## tarapacaite (potassium chromate)
DFT (r2SCAN) results
formation enthalpy: -2.16 eV atom⁻¹
lab value: formation enthalpy = -1403.7 kJ/mol (298 K)

## FeB-type zirconium monosilicide
HSE06+D3 results
cell volume per atom: 16.7 Å³ per atom
lab value: volume = 17.41 Å³/atom (diffraction)

## CsHoZnTe3 (No. 63)
AM05 results
lattice parameter a: 4.353 Å
lattice constant b: 17.200 Å
cell parameter along the c axis: 11.508 Å
lab value: a = 4.376, b = 16.721, c = 11.582 Å (153 K, X-ray diffraction, on the paper's own axes)

## Cs4Ge(P2Se6)2 (No. 29)
PBE0 results
remark: it relaxed far from the starting structure
lattice parameter a: 15.243 Å
lattice constant b: 7.835 Å
cell parameter along the c axis: 25.221 Å
lab value: a = 14.327, b = 7.62, c = 24.63 Å (293 K, diffraction, on the paper's own axes)

## rhombohedral cesium germanium iodide, cell and ions relaxed in r2SCAN+rVV10
G0W0 from HSE06 results
calculated bandgap: 1.52 eV
lab value: band gap = 1.6 eV

## α-lanthanum sulfide
SCAN results
cell volume per atom: 25.1 Å³ per atom
lab value: volume = 25.78 Å³/atom (diffraction)

## BaV6O11 (No. 194)
DFT (PBEsol) results
local spin moment on V: 1.08 Bohr magnetons

## half-Heusler titanium nickel tin
r2SCAN+D3 results
B_0: 142 GPa
lab value: bulk modulus = 124.9 GPa

## TeCl4 (tellurium tetrachloride) (No. 15)
vdW-DF2 results
formation enthalpy: -0.78 eV atom⁻¹
lab value: formation enthalpy = -77.2 kcal/mol (298 K)

## rock-salt tin telluride (No. 225)
B3LYP results
lattice parameter a: 6.532 Å
lab value: a = 6.28 Å (cubic)

## wurtzite CdS (P63mc), on the r2SCAN+rVV10 structure
G0W0 from PBE results
calculated lowest direct bandgap: 2.22 eV
lab value: band gap = 2.42 eV (bulk)

## benitoite-type BaTiSi3O9
r2SCANh results
formation enthalpy: -3.23 eV atom⁻¹